We ran HSE on Ag2Te2S in C2/m, No. 12 (+3% uniaxial strain along [010]) and found that its calculated band gap is 0.00 eV.
When C6H6N2O4S in Cc, No. 9 (+0.75% shear strain between [001] and [010]) is calculated with r²SCAN+D3(BJ) (remark: doubtful), the harmonic average of the effective mass of holes over crystal directions is 2.865 m_e.
We ran HSE on Cs2Rb2KCuP2 in R-3m, No. 166 and found that its electron effective mass m* is 0.24 m_e.
We ran GGA-PBEsol on Pb3SnTe4 in C2/m, No. 12 (+0.5% biaxial strain in the (001) plane) and found that its calculated band gap is 0.37 eV.
When Li2TlGaSe4 in I-42m, No. 121 is calculated with EV93, the harmonic average of the effective mass of holes over crystal directions is 0.480 m_e.
When La6InSe8 in Fm-3m, No. 225 is calculated with HSE, the near-Fermi-level density of states (DOS, window half-width ≈ 0.4 eV) is 0.294 states/eV per atom, the Hill shear modulus is 27.27 GPa, the VRH-averaged elastic modulus E is 71.22 GPa, the c11 is 145.9 GPa, the c12 is 18.76 GPa and the c44 is 14.19 GPa.
We ran GGA-PBEsol on Al5WCo4 in P4/mmm, No. 123 (remark: without LO-TO splitting) and found that its top zone-centre optical mode is 408 1/cm.
We ran MACE-MPA-0 (machine-learned potential) on AgCu4In3 in P3m1, No. 156 and found that its mean atomic volume is 18.0 Å^3/atom.
When C22H19NOSe in P1, No. 1 (at 1 GPa) is calculated with rVV10, the mean atomic volume is 9.4 Å^3/atom. Experiment gives C22H19NOSe (P1) at ambient pressure a volume of 10.32 Å³/atom (100 K, diffraction).
We ran GGA-PBEsol on ZrNi2Hg3 in P6/mmm, No. 191 and found that its formation enthalpy is 0.17 eV atom⁻¹.
We ran r²SCAN on AgTeS2 in Pmn21, No. 31 (-1% biaxial strain in the (010) plane) (remark: doubtful: the average over energy may be far from the value at the Fermi level itself, and can even change the other way) and found that its near-Fermi-level density of states (DOS, window half-width ≈ 0.2 eV) is 0.183 states/eV per atom.
When BaMgPF in P4/nmm, No. 129 is calculated with r²SCAN+rVV10, the mean atomic volume is 21.8 Å^3/atom.
We ran TM on Ta2Re7 in P-3m1 and found that its near-Fermi-level density of states (DOS, window half-width ≈ 0.2 eV) is 0.751 states/eV per atom.
When ReNi5Al in P4/mmm (on the lattice of MnNi5Al) is calculated with GGA-PBEsol, the c33 is 224.6 GPa, the c44 is 89.49 GPa, the Poisson's ratio from the Hill-averaged bulk and shear moduli is 0.358, the polycrystalline P-wave velocity is 5.497 km/s, the isotropic aggregate VS is 2.582 km/s and the Debye temperature from elastic constants is 380.5 K.
We ran MS0 on CaPdSi in P21/c, No. 14 and found that its calculated band gap is 0.00 eV.
We ran r²SCAN on BaTiO3 in Pm-3m, No. 221 (on the lattice of BaTaO3) and found that its calculated minimum vertical band gap is 2.186 eV. Experimentally, unstrained BaTiO3 (Pm-3m) has a band gap of 3.41 eV (thermal gap from high-temperature equilibrium conductivity (above 600 C), conductivity minimum vs PO2).
We ran GGA-PBEsol on LaSeO in Cmce, No. 64 and found that its electron effective mass m* is 0.46 m_e.
We ran evGW0@r²SCAN on orpiment (As2S3) (-2.4% uniaxial strain along [001]) and found that its calculated minimum vertical band gap is 3.211 eV. As measured, unstrained As2S3 (phase not stated) has a smallest direct gap of 2.9 eV (single crystal, 10 K, strong direct-transition edge, optical absorption).
When double perovskite Ba2YNbO6 (+2.4% biaxial strain in the (001) plane) is calculated with HSE06@PBE, the calculated minimum vertical band gap is 4.714 eV. As measured, unstrained Ba2YNbO6 (Fm-3m) has a band gap of 3.8 eV (powder, diffuse reflectance).
We ran CAM-B3LYP on Cs2CaMn2Te4 in C2/m, No. 12 and found that its calculated minimum vertical band gap is 5.758 eV and its highest spin magnetic moment among all atomic sites is 4.426 Bohr magnetons.
When Na2PbHfSe4 in P2/m, No. 10 is calculated with r²SCAN, the harmonic average of the effective mass of holes over crystal directions is 0.406 m_e.
When Ba5Se4Te in I4/m (on the lattice of Sr5Se4Te) is calculated with r²SCAN, the calculated minimum vertical band gap is 1.861 eV.
When W2ReS4Se2 in Cm (at 2 GPa) is calculated with r²SCAN+D3(BJ), the length of lattice vector a is 12.43 Å, the b lattice parameter is 3.195 Å, the c lattice constant is 9.580 Å, the crystallographic density Dx is 8.608 g/cc, the mean distance to the closest neighbouring atom is 2.416 Å and the d_min(S–first shell) is 2.373 Å.
We ran TASK on L12 TiCo3 (+1.5% uniaxial strain along [111]) (remark: doubtful) and found that its near-Fermi-level density of states (DOS, window half-width ≈ 0.2 eV) is 0.790 states/eV per atom, its average vF is 2.913 10⁵ m/s, its spin polarization P close to the Fermi level is -91.26 % and its highest spin magnetic moment among all atomic sites is 1.288 Bohr magnetons.